Computed values

| Compound | Space group | System | Theory | Remark | Volume [Å³ per atom] | measured |
|---|---|---|---|---|---|---|
| Ba4Te3O | Pm-3m | - | PET-MAD-S 1.6 (machine-learned potential) | - | 39.5 | - |
| ScMgNO | No. 123 | at 7.5 GPa | DFT (PBEsol) | - | 10.1 | - |
| In4P2AsSb | No. 156 | - | WC | - | 28.1 | - |
| CuAgSrSi2 | No. 22 | - | DFT (r2SCAN) | - | 18.8 | - |
| KNO3 | No. 59 | - | DFT (PBEsol) | - | 13.7 | KNO3 (R3m): volume 15.53 Å³/atom (298 K, diffraction) |
| NiAs-type TiS | - | - | DFT (PBEsol) | - | 14.3 | volume 15.18 Å³/atom (diffraction) |
| SnGaSb | No. 164 | - | DFT (r2SCAN) | - | 31.3 | - |
| VRuTaO6 | P42nm | - | DFT (r2SCAN) | doubtful | 10.7 | - |
| Mg3CaH4N4 | No. 3 | - | vdW-DF-cx | - | 10.5 | - |
| LiO | No. 12 | -2.4% uniaxial strain along [010] | GAM | - | 9.2 | unstrained LiO (P63/mmc): volume 8.47 Å³/atom (diffraction) |
| KNaPb2Br6 | R3 | +2.4% uniaxial strain along [1-100] | BEEF-vdW | - | 38.1 | - |
| ordered Sn0.4Si0.1Ge0.5 | No. 160 | at 2 GPa | BEEF-vdW | - | 27.8 | - |
| Mg3Te2Cl2 | No. 199 | - | PET-MAD-S 1.6 (machine-learned potential) | - | 25.1 | - |
| AlGa2AgY | No. 22 | - | r²SCAN+D3(BJ)-ATM | - | 18.7 | - |
| HgCd3S2Te2 | No. 156 | +2% uniaxial strain along [0001] | Stillinger-Weber (force field) | - | 29.3 | - |
| L12 PdNi3 | - | - | DFT (PBEsol) | - | 11.5 | - |
| Ti4O | No. 221 | - | hybrid DFT (HSE06) | - | 14.1 | - |
| CdS | No. 154 | - | rVV10 | - | 22.6 | CdS (F-43m): volume 24.81 Å³/atom (diffraction) |
| Sn2LaKO6 | No. 44 | - | MACE-MPA-0 (machine-learned potential) | - | 13.7 | - |
| rhombohedral Bi | R-3m | +0.8% biaxial strain in the (11-20) plane | mBEEF | - | 35.1 | unstrained Bi (R-3m): volume 35.39 Å³/atom (diffraction) |
| CuAuTiMg | No. 216 | - | rVV10 | - | 16.4 | - |
| AlPO2S2 | P1 | - | SevenNet-0 (machine-learned potential) | - | 19.8 | - |
| KCuH2 | I-42d | - | DFT (r2SCAN) | - | 13.3 | - |
| GePtO4 | No. 65 | - | optB86b-vdW | - | 10.5 | - |
| Cu4ScLuO8 | No. 82 | - | HISS | - | 10.1 | - |
| RuMoGe | No. 187 | - | SCAN | - | 14.3 | - |
| Li2K2SeTe | No. 99 | +2.4% uniaxial strain along [110] | DFT (r2SCAN) | - | 27.6 | - |
| YFBr2 | No. 71 | - | SevenNet-l3i5+D3(BJ) (machine-learned potential) | - | 28.0 | - |
| Au2RbCs3P2 | No. 6 | - | r²SCAN+SOC | - | 34.3 | - |
| CsTlSiCl5Br | Imm2 | - | DFT (LDA) | - | 25.0 | - |
| ZnTe | No. 160 | - | DFT (PBEsol) | - | 27.9 | ZnTe (F-43m): volume 28.22 Å³/atom (diffraction) |
| In3As2S | P-3m1 | - | hybrid DFT (HSE06) | - | 22.5 | - |